LDA (VWN) predicts that rock-salt TiN in Fm-3m has a DOS within ~0.2 eV of E_F of 0.404 states/eV per atom and a Fermi velocity averaged over the Fermi surface of 7.291 10⁵ m/s. PET-OMAD-S (machine-learned potential) predicts that In2GaP3 in Imm2 (-0.8% uniaxial strain along [010]) has a strain energy per atom of 0.431 meV atom⁻¹ and an applied uniaxial stress (σ > 0 for tension) of -0.737 GPa. SevenNet-0 (machine-learned potential) gives Mg2 Sb1 in Fm3̄m, cubic a minimum optical phonon frequency ω_min at the Γ point (imaginary modes negative) of 144.6 1/cm. PET-OMat-S (machine-learned potential) gives Fe2Ni3 in P-3m1 a formation energy from the elements of 0.02 eV/atom. As measured, unstrained F3 O4 P1 Sn3 (R3) has a volume of 17.34 Å³/atom (diffraction). GGA-PBE gives F3 O4 P1 Sn3 in R3, rhombohedral ((0001) plane strained biaxially by +0.5%) a cell volume per atom of 19.0 Å^3/atom. DFT-LDA gives Ge1 Pb1 in P6₃/mmc, hexagonal (pressure: 4.5 GPa) a DOS(E_F) of 0.532 states/eV per atom. WC predicts that HfZrN2 in P-6m2 (+1% uniaxial strain along [1-100], other dimensions held) (remark: doubtful) has a Fermi velocity averaged over the Fermi surface of 4.653 10⁵ m/s. WC predicts that Ni1 W2 in Fm3̄m, cubic (remark: doubtful) has a Fermi velocity averaged over the Fermi surface of 3.649 10⁵ m/s. SevenNet-l3i5 (machine-learned potential) predicts that cubic SrHfO3 in Pm-3m (at 5 GPa) has a cell volume per atom of 13.8 Å^3/atom. PET-OMat-S (machine-learned potential) gives Fe1 O6 S1 Sr2 in Fm3̄m, cubic a minimum optical phonon frequency ω_min at the Γ point (imaginary modes negative) of 59.16 1/cm. GGA-PBEsol gives ilmenite-type MnSnO3 in R-3 (remark: doubtful: the gap is so narrow that the bands may be crossed or inverted) a theoretical band gap of 0.03 eV. GGA-PBEsol gives B1 Cl1 Li4 N2 in P4/mmm, tetragonal a cell volume per atom of 17.1 Å^3/atom. In the lab, VC (Fm-3m) shows a formation enthalpy of -100.83 kJ/mol, or -0.52254 eV/atom (298 K). AM05 predicts that rock-salt VC has a formation energy from the elements of -0.53 eV/atom. GGA-PBEsol gives MgPb3S2Se2 in Cm a formation energy from the elements of -0.72 eV/atom. GGA-PBE gives Bi2 S1 Se2 Sn1 in Imm2, orthorhombic a theoretical band gap of 0.00 eV. When Cr1 O4 V1 (phase II) is measured, the band gap is 2.6 eV. HSE06 hybrid DFT predicts that Cr1 O4 V1 in Cmmm, orthorhombic (optimized from a Cmmm geometry) has a theoretical band gap of 0.00 eV. BLYP gives ordered Cd₀.₇₅Hg₀.₂₅Te in P4̄3m, cubic ((001) plane strained biaxially by +1%) a strain energy per atom of 0.679 meV atom⁻¹ and an average in-plane stress (σ_xx + σ_yy)/2 (tensile > 0) of 0.300 GPa. GGA-PBE gives Ba2BiTaO6 in C2/m a cell volume per atom of 16.2 Å^3/atom. r2SCAN+rVV10 predicts that Ba2 O6 Pb1 Zr1 in Fm3̄m, cubic ((001) plane strained biaxially by -1%) (remark: doubtful) has a directionally averaged hole effective mass (harmonic mean) of 1.252 m0. LDA (VWN) predicts that CuAu-I-type PtMn (remark: not the ground state) has a net spin moment of 2.08 μB/atom. PBE+U gives Ba1 Mn2 O7 Sr2 in I4/mmm, tetragonal a net spin moment of 0.56 μB/atom. RPBE gives Ba3 Ge1 S4 in Pm3̄m, cubic a minimum optical phonon frequency ω_min at the Γ point (imaginary modes negative) of -211.4 1/cm. GGA-PBEsol gives TiYAl2O6 in P4/mmm a DOS within ~0.2 eV of E_F of 0.275 states/eV per atom, a near-E_F spin polarization of 99.88 % and a maximum atom-resolved spin moment of 1.014 μ_B. Experimentally, P2 Sr1 Zn2 (P-3m1) has a smallest direct gap of 1.89 eV (powder, diffuse reflectance). revPBE predicts that P2 Sr1 Zn2 in P3̄m1, trigonal has a theoretical lowest direct bandgap of 0.974 eV.